A slab model of the (001) surface of CoSe2 (about 10 Å thick) was studied in MS-B86bl, where its density of states within about 0.2 eV of the Fermi level equals 0.750 states/eV per atom. Within DFT-HSE06, the (10-10) facet of Al6FeGe2 (#189) (5.8 Å film) is found to have a work function of 4.01 eV. Li substituting for Na (site 2 of 2) in Na2SrSnI6 (R3) (1 in 6) was studied in DFT-r2SCAN, where its lattice constant a equals 8.032 Å, its lattice constant c equals 21.98 Å, its mean distance from the doped site to its 6 nearest neighbours equals 3.099 Å and its change in volume per atom equals -1.445 %. Within DFT-HSE06, AgYCaS3 (#11) is found to have a calculated band gap of 1.96 eV. Neutral antisite In on the Ga sublattice (site 1 of 3) in GaInAsSb (#8) (36-atom cell) was studied in DFT-PBEsol, where its calculated gap between filled and empty levels equals 0.000 eV. The (101) surface of Hf5PtZn4 (P4/mmm) (12.9 Å film) was studied in SOGGA (remark: doubtful: it includes the strain energy of another functional's geometry), where its surface energy equals 2.16 J/m2. Within DFT-r2SCAN, a neutral vacant Sc site (11-fold site) in PtSc6Se2 (#189) (27-atom cell) is found to have a mean outward shift of the defect site's first shell of neighbours of -0.036 Å and a largest shift of a host atom of 0.545 Å. Ge at the S position in tetragonal GaAgS2 (1 in 16) was studied in DD-PBE0 (remark: doubtful), where its calculated widest gap near the Fermi level equals 0.870 eV. In experiments on undoped GaAgS2 (I-42d), the band gap is 2.73 eV. A neutral U vacancy in UAsTe (P4/nmm) (24-atom cell, from the pure elements) was studied in MACE-MPA-0 (machine-learned potential), where its formation energy equals 2.11 eV. Within DFT-PBEsol, Zr3Sc6S2O (#12) is found to have a volume of 19.7 Å³/atom. Within mBJ, Zn5Hg3S4Se4 (#6) is found to have a calculated widest gap near the Fermi level of 1.624 eV and a calculated gap between filled and empty levels of 1.624 eV. Within PET-MAD-S 1.6 (machine-learned potential), a neutral Ru vacancy (next to 5 Pt and 7 Ru) in Ru5Pt3 (Cmm2) (32-atom cell, Ru-rich) is found to have a formation energy of 1.29 eV. Within DFT-PBEsol, neutral interstitial O in stishovite (SiO2) (#136) (24-atom cell, O-rich) is found to have a formation energy of 5.29 eV. Ca at the Na position (next to 4 F and 2 H) in Na4HF3 (#221) (1 in 16) was studied in DFT-r2SCAN (remark: doubtful), where its net spin moment of the cell equals 0.009 μB and its largest spin moment on one atom equals 0.000 μB. Within rVV10, the (0001) facet of Ni2Co (#164) (12.0 Å film) is found to have a work function of 5.16 eV. The (100) facet of Pd2UGe2 (#139) (4.1 Å film) was studied in DFT-r2SCAN (remark: not the ground state), where its density of states within about 0.2 eV of the Fermi level equals 0.793 states/eV per atom, its spin polarisation near the Fermi level equals 13.95 % and its largest spin moment on one atom equals 2.731 μB. A neutral Te vacancy (site 3 of 4) in TaWSe2Te2 (P3m1) (36-atom cell, from the pure elements) was studied in DFT-HSE06 (remark: doubtful: it includes the strain energy of another functional's geometry), where its formation energy equals 2.79 eV. Within r2SCAN+rVV10, a neutral vacant Ni site (site 2 of 3) in Ni5Pt6Co (#123) (48-atom cell, from the pure elements) (remark: doubtful: it includes the strain energy of another functional's geometry) is found to have a formation energy of 1.38 eV. Ag6Au7 (#166) was studied in vdW-DF-C09, where its density of states within about 0.4 eV of the Fermi level equals 0.266 states/eV per atom. The (100) facet of Mg2C3 (#12) (14.0 Å film) was studied in mBEEF, where its ionization energy equals 4.23 eV. Within DFT-r2SCAN, the (11-20) facet of Ir3Si2 (#164) (4.0 Å film) is found to have a work function of 5.22 eV. Within DFT-HSE06, the (010) facet of PtBa2Si (#38) (7.5 Å film) is found to have a work function of 3.02 eV. Within DFT (LDA), the (100) facet of CuRbFCl2 (#140) (10.9 Å film) (remark: doubtful: it includes the strain energy of another functional's geometry) is found to have a surface energy of 0.32 J/m2. The (010) surface of NbW (Amm2) (9.6 Å film) was studied in SOGGA (remark: doubtful: it includes the strain energy of another functional's geometry), where its surface energy equals 3.72 J/m2. Mn at the In position in BiIn (#129) (1 in 16) was studied in DFT-HSE06 (remark: doubtful: it relaxed to a cell whose proportions differ from the given one's by over 8%), where its density of states within about 0.4 eV of the Fermi level equals 0.327 states/eV per atom, its spin polarisation near the Fermi level equals 2.58 %, its net spin moment of the cell equals 4.922 μB and its largest spin moment on one atom equals 4.746 μB. Within DFT (LDA), the (110) surface of Y5NiAu4 (P4/mmm) (5.0 Å film) is found to have a work function of 2.77 eV. Within PBEsol+DMFT, Nb2La5O12 (#12) is found to have a largest lasting moment of a d shell in the paramagnet of 0.226 μB, a largest instantaneous moment of a d shell of 1.415 μB and a mass enhancement of the quasiparticles of 1.378. The (11-20) surface of CePdP (P63/mmc) (6.2 Å film) was studied in DFT-PBEsol, where its work function equals 3.49 eV. Within r2SCAN+D3(BJ), Ta2PtSe6 (#12) is found to have a formation energy of -0.78 eV/atom. The (001) facet of CdAs2 (#92) (10.3 Å film) was studied in HISS (remark: doubtful: it includes the strain energy of another functional's geometry), where its surface energy equals 0.36 J/m2. Sr at the In position in InPd3 (#221) (1 in 8) was studied in DFT-r2SCAN, where its lattice constant a equals 4.024 Å, its mean distance from the doped site to its 12 nearest neighbours equals 2.935 Å and its change in volume per atom equals 1.875 %. Within DFT-r2SCAN, a neutral Ti vacancy (next to 4 Bi and 8 Ti) in Ti7Bi (I4/mmm) (32-atom cell) is found to have a density of states within about 0.4 eV of the Fermi level of 1.217 states/eV per atom.